First-principles data

| crystal | symmetry | theory | remark | result | observed |
|---|---|---|---|---|---|
| Li₃Cu₂W₄O₁₆ | P1, No. 1 | DFT (r2SCAN) | - | mean Li Bader volume 2.9 Å³; mean Cu Bader volume 8.9 Å³; mean W Bader volume 9.0 Å³; mean O Bader volume 13.2 Å³ | - |
| Li₃LaU₂Se₆ | C2/m, No. 12 | DFT (r2SCAN) | - | m(La) 0.06 μB; m(U) 2.64 μB | - |
| strontium orthogermanate | Fddd, No. 70 | r2SCAN with spin–orbit coupling | - | spin-orbit-induced spin splitting in the valence band 0.00 meV; spin-splitting coefficient α_VB 0.00 eV Å; spin-splitting energy ΔE (CB) 0.00 meV; conduction band spin splitting parameter α_c 0.00 eV Å | - |
| Y₆IrAg₅ | Cmmm, No. 65 | DFT (r2SCAN) | - | Y 4d electron count per atom (filled states) 2.1; normalized first moment of the occupied Y 4d projected density of states about E_F -2.04 eV; Ir 5d electron count per atom (filled states) 8.1; normalized first moment of the occupied Ir 5d projected density of states about E_F -2.53 eV; Ag 4d electron count per atom (filled states) 9.7; normalized first moment of the occupied Ag 4d projected density of states about E_F -5.24 eV | - |
| LiMo2O3(PO4)2 | P21/m | r2SCAN+U | - | average Bader charge of Li 0.92 e; average Bader charge of Mo 2.84 e; average Bader charge of P 3.90 e; average Bader charge of O -1.31 e | - |
| CaIr2Ge2 | I4/mmm | DFT (r2SCAN) | - | lightness (L*) 72; CIE a* -3; yellowness (b*) 9; colour coordinate C* (CIELAB) 9 | - |
| EuGeS₃ | P-1, No. 2 | r2SCAN+rVV10 | - | average Bader charge of Eu 1.57 e; average Bader charge of Ge 1.41 e; average Bader charge of S -0.99 e | - |
| Ag₂Ta₃TeS₆ | Amm2, No. 38 | DFT (r2SCAN) | - | ħω_p (intraband, unscreened) 2.17 eV; smallest principal value of unscreened ħω_p 1.79 eV; first (lowest) plasmon energy 0.81 eV; photon-energy span of the clear window above the plasmon 0.51 eV; solar absorptance of an opaque sample 64 %; T_lum (film thickness 10 nm) 45 % | - |
| full-Heusler Co₂MnAl | - | DFT (r2SCAN) | - | Co-3d N(E_F) per eV per Co atom 0.51; Mn-3d N(E_F) per eV per Mn atom 0.39; Al-3p N(E_F) per eV per Al atom 0.11 | - |
| YIrGa | Pnma, No. 62 | DFT (r2SCAN) | - | Y-4d N(E_F) per eV per Y atom 0.56; Ir-5d N(E_F) per eV per Ir atom 0.40; Ga-4s N(E_F) per eV per Ga atom 0.038; Ga-4p N(E_F) per eV per Ga atom 0.50 | - |
| Ca3Pt8Cu | R3m | DFT (r2SCAN) | - | average Bader charge of Ca 1.43 e; average Bader charge of Pt -0.58 e; average Bader charge of Cu 0.30 e | - |
| GaSbF₆ | C2/m, No. 12 | DFT (r2SCAN) | - | average Bader charge of Ga 2.22 e; average Bader charge of Sb 2.36 e; average Bader charge of F -0.76 e | - |
| Sc₆CrGa₂ | P-62m, No. 189 | DFT (r2SCAN) | - | m(Cr) 3.41 μB; m(Ga) 0.09 μB | - |
| alpha-PbO2-type stannic oxide | Pbcn, No. 60 | DFT (r2SCAN) | - | shear modulus G 91.4 GPa; E-modulus 238 GPa; Poisson's ratio 0.30; mass per unit volume 7.03 g/cm^3; modulus of hydrostatic compression 200 GPa; universal anisotropy factor A_U 0.43 | bulk modulus 199 GPa (powder, X-ray diffraction in a diamond anvil cell); SnO2 (P42/mnm): shear modulus 98 GPa (polycrystal, 293 K), Young's modulus 230 GPa (typical, dense ceramic), Poisson's ratio 0.291 (polycrystal, 293 K); SnO2 (cassiterite, P42/mnm): density 7.02 g/cm³ (specific gravity) |
| Zr3Ir5 | Cmmm | DFT (r2SCAN) | - | Re ε_r at 633 nm wavelength 7.6; ε_2 at 633 nm 27 | - |
| CaSn₃Br₈ | R-3m, No. 166 | r2SCAN+rVV10 | - | main component V_zz of the EFG tensor at Ca 0.63 ×10²¹ V/m²; electric field gradient asymmetry η at the calcium nucleus 0.00; Ca quadrupolar coupling magnitude 0.622 MHz; highest-frequency Ca NQR line 0.133 MHz; main component V_zz of the EFG tensor at Sn 2.33 ×10²¹ V/m²; electric field gradient asymmetry η at the tin nucleus 0.08 | - |
| SrAg2GeTe4 | I222 | r2SCAN+rVV10 | - | Re ε_r at 633 nm wavelength 13; ε_2 at 633 nm 4.7 | - |
| Sr₂InTaO₆ | I4/m, No. 87 | r2SCAN shifted to the HSE06 gap | - | direct absorption edge (α = 1 μm⁻¹) 6.23 eV; calculated E_onset − E_g 0.31 eV; direct absorption edge (α = 10 μm⁻¹) 6.34 eV; absorption coefficient at 589 nm from direct transitions 0.00 per μm; η_max of an ideal 0.5 μm thick solar cell (direct transitions only) 0.0 % | - |
| BiGaF₆ | R-3, No. 148 | DFT (r2SCAN) | - | elastic stiffness constant C11 41.1 GPa; elastic stiffness constant C12 -7.3 GPa; elastic stiffness constant C13 19.2 GPa; elastic stiffness constant C33 65.4 GPa; elastic stiffness constant C44 39.5 GPa; elastic stiffness constant C14 -18.0 GPa | - |
| BaGaB₄O₈(OH)·H₂O | P-1, No. 2 | DFT (r2SCAN) | - | hydrostatic pressure coefficient of the energy gap 69.4 meV/GPa; calculated bandgap volume deformation potential α_V -3.99 eV; calculated direct band gap deformation potential ∂E_g,dir/∂ln V -3.95 eV; modulus of hydrostatic compression 57.5 GPa | - |
| PbCN2 | Pnma | r2SCAN+rVV10 | - | B/G 2.79; longitudinal elastic wave velocity (v_l) 3.05 km s⁻¹; transverse wave speed c_T 1.50 km s⁻¹; v_m 1.69 km s⁻¹; θ_D 201 K; minimum lattice thermal conductivity 0.54 W/(m·K) | - |
| AgRuO3 | R-3 | DFT (r2SCAN) | elastically unstable | mass per unit volume 6.72 g/cm^3 | - |
| AgNiTe₂ | R-3m, No. 166 | DFT (r2SCAN) | - | Re ε_r at 633 nm wavelength -7.1; ε_2 at 633 nm 12 | - |
| L12 ScPt₃ | - | DFT (r2SCAN) | - | interband ε_2 at 3 eV 31; interband ε_2 at 5 eV 8.7 | - |
| La₆CoSn₂ | Fm-3m, No. 225 | DFT (r2SCAN) | - | La 5d electron count per atom (filled states) 2.2; normalized first moment of the occupied La 5d projected density of states about E_F -1.65 eV; La 4f electron count per atom (filled states) 0.2; normalized first moment of the occupied La 4f projected density of states about E_F -1.44 eV; Co 3d electron count per atom (filled states) 7.8; normalized first moment of the occupied Co 3d projected density of states about E_F -2.56 eV | - |
| C₃₂H₂₈Br₂CuN₄ | P-1, No. 2 | r2SCAN+rVV10 | - | energy separation to the next valence band of the same spin 0.30 eV; magnitude of the VBM offset between spin channels 0.29 eV | - |
| LiVF3 | R3c | r2SCAN+U | - | m_h (∥ ab) 14 m₀; effective hole mass along the crystallographic c axis 11 m₀ | - |
| Ba₄CdRe₂O₁₂ | R3m, No. 160 | hybrid DFT (HSE06) | - | calculated band gap 3.33 eV | - |
| Ta₅GaP₂ | I4/mcm, No. 140 | DFT (r2SCAN) | - | average Bader charge of Ta 0.85 e; average Bader charge of Ga -1.08 e; average Bader charge of P -1.58 e | - |
| LiNb₈O₁₀ | I4₁/amd, No. 141 | DFT (r2SCAN) | - | product of resistivity and electron mean free path along the least favourable axis 60.8 ×10⁻¹⁶ Ω m² | - |
| MgGeBr₄ | C2/m, No. 12 | r2SCAN+rVV10 | - | m*_e (∥ layers) 0.36 m₀; density-of-states mass of conduction electrons 0.67 m₀; effective DOS N_c (T = 300 K) 1.4e+19 per cm³; energy separation between the two lowest conduction bands 0.86 eV; hole mass 0.97 m₀; m_h* (∥ layers) 0.84 m₀ | - |
| YVSi | P4/nmm, No. 129 | DFT (r2SCAN) | - | incompressibility 102 GPa | - |